Computed values

Calculations on Sc2MnTeO8 [Cmmm] (spins alternating (110) planes) with GGA-PBEsol yield an average volume per atom of 11.2 A^3/atom. With HISS, we obtain for V5Mo4 [P-3m1] a mean density of states in a window of roughly ±0.2 eV centred on E_F of 0.742 states/eV per atom. Experimentally, C28H16N2 (C2/c) at ambient pressure has a volume of 10.38 Å³/atom (190 K, diffraction). With rVV10, we obtain for C28H16N2 [C2/c] (at 1.5 GPa) an average volume per atom of 9.2 A^3/atom. With LDA, we obtain for Hf4IrNi3 intermetallic [R-3m] a theoretical bandgap energy of 0.00 eV. With r²SCAN, we obtain for HgCu5 intermetallic [Amm2] an enthalpy of formation of 0.13 eV atom⁻¹. With r²SCAN, we obtain for V3W3Sb2 (vanadium tungsten antimonide) [R32] an enthalpy of formation of 0.04 eV atom⁻¹. Calculations on Hf2NbSnS8 (hafnium niobium tin sulfide) [P2/m] (-1% uniaxial strain parallel to [001]) with HSE06+D3(BJ) yield an average volume per atom of 20.4 A^3/atom. Calculations on Na3LaAs2 (sodium lanthanum arsenide) [P-3m1] with GGA-PBEsol yield a wavenumber of the lowest-lying optical phonon at the Brillouin zone centre (negative if imaginary) of 83.92 cm⁻¹, an optical absorption threshold at 10 per micron of 1.600 eV, a reflectance R at λ = 589 nm of 49.33 %, a 589 nm refractive index of 3.715, an optical extinction coefficient at a wavelength of 589 nm of 2.664 and a 193 nm refractive index of 0.852. Calculations on GaAl4As2Sb3 [I-4m2] (-1.5% biaxial strain in the (001) plane) with DD-PBE0 yield a theoretical minimum vertical band gap of 1.466 eV. Calculations on AgNCO [Pm] with rev-vdW-DF2 yield a median ħω of optical transitions of 5.177 eV. With MEAM (force field), we obtain for CoNi5 intermetallic [P4/mmm] an average volume per atom of 10.9 A^3/atom. Calculations on LiCaBN2 [I-4m2] with PET-OMAD-S (machine-learned potential) yield an enthalpy of formation of -1.03 eV atom⁻¹.